## trigonal CaMg$_{2}$Sb$_{2}$ [P-3m1, #164], under 4 GPa
DFT (LDA) results
volume per atom: 24.8 Å^3/atom
measured: CaMg2Sb2 (P-3m1) at ambient pressure: volume = 28.51 Å³/atom (diffraction)